MoSSe [P-6m2], uniaxial strain ε = -0.8% along [1-100] | GW (G0W0@PBEsol) | calculated bandgap energy 1.06 eV; vs observed: MoSSe (Janus 1H monolayer, P3m1): optical gap 1.75 eV (monolayer, 77 K, photoluminescence)
TaCo6Ge6 [P6/mmm] | rev-vdW-DF2 | calculated bandgap energy 0.00 eV
AuAg3 [Pmmn], uniaxial strain ε = -2.4% along [010] | DFT (PBEsol) | calculated bandgap energy 0.00 eV
Li4NCl [R-3m], -3% biaxial (0001) strain at constant perpendicular cell length | WC | calculated bandgap energy 1.57 eV
CsLuTi2O6 [Amm2], pressurized to 6 GPa | mBJ | calculated bandgap energy 3.12 eV
CuAu-ordered Ga0.5Al0.5N [P-4m2], (110)-plane biaxial strain: -1.5% | DFT (PBE) | calculated bandgap energy 2.71 eV
AlSb [F-43m] | optB88-vdW | calculated bandgap energy 1.28 eV; vs observed: band gap 1.6 eV (zincblende, 0 K)
cubic spinel CdIn2O4, uniaxial strain ε = +1% along [110] | WC | calculated bandgap energy 0.85 eV